monoclinic MoW2Si6 (No. 12), uniaxial strain ∥ [001]: +1.2% | DFT-PBE | volume: 13.8 Å³/atom
trigonal Ga2B2N3P (No. 156) | PBE+D3(BJ) | volume: 11.5 Å³/atom
orthorhombic VTi2HfSi4 (No. 25) | PET-OMAD-S (machine-learned potential) | volume: 14.8 Å³/atom
SnTi3N4Cl4 (Cmm2) | PBE+D3(BJ) | volume: 17.3 Å³/atom
tetragonal ZrO2, (001) plane strained biaxially by +1.2% | DFT-PBEsol | volume: 11.3 Å³/atom; vs lab value: unstrained ZrO2 (P42/nmc): volume 11.16 Å³/atom (diffraction)
α-SnCsI3 (No. 221), uniaxial strain ∥ [001]: +0.8% | PET-OMAD-S (machine-learned potential) | volume: 46.2 Å³/atom; vs lab value: unstrained SnCsI3 (Pnma): volume 43.59 Å³/atom (300 K, diffraction)
tetragonal Hf2CaBaO6 (No. 123), at 3 GPa | CHGNet 0.3.0 (machine-learned potential) | volume: 14.1 Å³/atom
SrCa4Ni17As8 (Amm2) | DFT-PBE | volume: 15.3 Å³/atom
trigonal AlGa2N3 (No. 156), (0001) plane strained biaxially by -1.5% | MACE-MPA-0 (machine-learned potential) | volume: 11.1 Å³/atom
tetragonal Ti2PbCaO6 (No. 107) | PBE+U | volume: 13.4 Å³/atom
tetragonal Au2NaKRb4O2 (No. 123) | PBEsol+D3 | volume: 28.2 Å³/atom
smithsonite (ZnCO3), (0001) plane strained biaxially by +0.5% | DFT-PBEsol | volume: 9.4 Å³/atom; vs lab value: unstrained ZnCO3 (R-3c): volume 9.39 Å³/atom (diffraction)
vacancy-ordered double perovskite SnK2Br6 (No. 225), (110) plane strained biaxially by -1% | DFT-PBE | volume: 35.1 Å³/atom
Mg3Al4 (C2/m), -1% biaxial strain in the (001) plane | EAM (force field) (remark: doubtful: it relaxed to a cell whose proportions differ from the given one's by over 8%) | volume: 18.9 Å³/atom
orthorhombic Nb2PbCaO6 (No. 38), uniaxial strain ∥ [100]: -1.5% | DFT-PBEsol | volume: 12.6 Å³/atom
orthorhombic V3HfO8 (No. 21) | DFT-PBEsol | volume: 11.4 Å³/atom
trigonal Ga3N2P (No. 156) | PET-OMat-S (machine-learned potential) | volume: 14.4 Å³/atom
HfTiV2O8 (P2), -1.6% biaxial strain in the (001) plane | MACE-MPA-0 (machine-learned potential) | volume: 12.2 Å³/atom
orthorhombic Fe2BaB2O7 (No. 63) | PBE+U | volume: 13.1 Å³/atom
tetragonal CuIr (No. 123) | PET-OMat-S (machine-learned potential) | volume: 13.4 Å³/atom
rhombohedral ordered Ta0.25Nb0.75N (No. 166) | PET-OMat-S (machine-learned potential) | volume: 11.0 Å³/atom
4H-SiC, (0001) plane strained biaxially by -1.2% | GFN1-xTB (tight binding) | volume: 11.1 Å³/atom; vs lab value: unstrained SiC (R3m): volume 10.35 Å³/atom (diffraction)
orthorhombic Ti2HfBa3O9 (No. 35) | SevenNet-0+D3(BJ) (machine-learned potential) | volume: 13.6 Å³/atom
spinel Co2SiO4, at 4 GPa | PET-OMat-S (machine-learned potential) | volume: 9.6 Å³/atom; vs lab value: Co2SiO4 (Pnma) at ambient pressure: volume 10.62 Å³/atom (diffraction)